Calculated properties

Q: What does PET-OMAD-S (machine-learned potential) give for hexagonal-diamond germanium in P63/mmc (-2.25% strain applied along the [11-20] axis)?
A: The lowest zone-center optical phonon frequency (negative if imaginary) is 55.30 cm^-1.

Task: estimate the PBEsol result for 3C-germanium carbide ((001) in-plane biaxial strain of -2%).
Answer: lowest zone-center optical phonon frequency (negative if imaginary) 677.5 cm^-1, mean clamped-ion dielectric constant 7.803, mean long-wavelength refractive index 2.793 and birefringence (ne − no) 0.053

Q: What does SevenNet-l3i5 (machine-learned potential) give for NaTl-type lithium aluminide ((001) in-plane biaxial strain of +0.75%)?
A: The lowest zone-center optical phonon frequency (negative if imaginary) is 226.5 cm^-1.

Q: What does MACE-MPA-0 (machine-learned potential) give for monoclinic LaO8ScTa2 in P2?
A: The lowest zone-center optical phonon frequency (negative if imaginary) is 75.99 cm^-1.

Task: estimate the LDA result for 3C-SiC in F-43m (+2.4% uniaxial strain along [001], other dimensions held).
Answer: lowest zone-center optical phonon frequency (negative if imaginary) 775.8 cm^-1

Task: estimate the PBEsol result for tetragonal BaBi2Pd2 in P4/mmm.
Answer: lowest zone-center optical phonon frequency (negative if imaginary) 13.53 cm^-1

Task: estimate the PBEsol result for NaTl-type GaLi (using the LiAl cell parameters).
Answer: lowest zone-center optical phonon frequency (negative if imaginary) 153.6 cm^-1

Task: estimate the CHGNet 0.3.0 (machine-learned potential) result for LaFeAl2O6 in I-42m (remark: not the ground state).
Answer: lowest zone-center optical phonon frequency (negative if imaginary) -163.7 cm^-1

Q: What does PBEsol give for perovskite KZnF3 in Pm-3m?
A: The lowest zone-center optical phonon frequency (negative if imaginary) is 120.2 cm^-1, the mean clamped-ion dielectric constant is 2.404, the mean long-wavelength refractive index is 1.550 and the birefringence (ne − no) is 0.000.
As measured, it has an electronic permittivity of 2.17 (single crystal, infrared reflectivity at room temperature) and a refractive index of 1.53 (at 589 nm).

Q: What does PBE give for rhombohedral strontium titanate (SrTiO3) in R3m?
A: The lowest zone-center optical phonon frequency (negative if imaginary) is 107.3 cm^-1, the mean clamped-ion dielectric constant is 5.883 and the mean long-wavelength refractive index is 2.425.
Experimentally, SrTiO3 (Pm-3m) has an electronic permittivity of 6.2 (from n squared). Experimentally, SrTiO3 (phase not stated) has a refractive index of 2.38 (4.2 to 300 K).

Q: What does PBE give for orthorhombic Si5Sn in Amm2?
A: The lowest zone-center optical phonon frequency (negative if imaginary) is 38.34 cm^-1.

Q: What does PBE give for tetragonal K2NbO6Ta in P4/mmm (remark: doubtful)?
A: The lowest zone-center optical phonon frequency (negative if imaginary) is -204.3 cm^-1.

Q: What does PBEsol give for trigonal CIn2S in P3m1?
A: The lowest zone-center optical phonon frequency (negative if imaginary) is 64.06 cm^-1.

Q: What does r2SCAN+rVV10 give for orthorhombic CO4Si in Cmmm?
A: The lowest zone-center optical phonon frequency (negative if imaginary) is -712.4 cm^-1.

Task: estimate the PBEsol result for NiSi2 in Fm-3m.
Answer: lowest zone-center optical phonon frequency (negative if imaginary) 310.4 cm^-1

Q: What does GFN1-xTB (tight binding) give for rhombohedral AsGa2P in R3m?
A: The lowest zone-center optical phonon frequency (negative if imaginary) is 44.44 cm^-1.